Simulation summary

Formula; Space group; Theory; Atomic volume [A^3/atom]; lab value
wolframite-type MgMoO4; -; PET-OMAD-S (machine-learned potential); 10.9; MgMoO4 (C2/m): volume = 13.23 Å³/atom (293 K, diffraction)
monoclinic Zn4SeS3; Cm, No. 8; DFT-LDA; 19.3; -
monoclinic Pb8Se3Te4S; Pm, No. 6; GGA-PBEsol; 30.7; -
tetragonal Y3ScAl4; P4/mmm, No. 123; r2SCAN+D3(BJ)-ATM; 22.0; -
rhombohedral CaYPS; R3m, No. 160; MACE-MPA-0 (machine-learned potential); 23.5; -
orthorhombic Y3Sc2InN6; Pmm2, No. 25; SevenNet-l3i5 (machine-learned potential); 13.5; -
monoclinic LaZn4Ga2; P2/m, No. 10; PET-OMat-S (machine-learned potential); 18.6; -
FePd8Cu2; C2/m; GGA-PBEsol; 13.8; -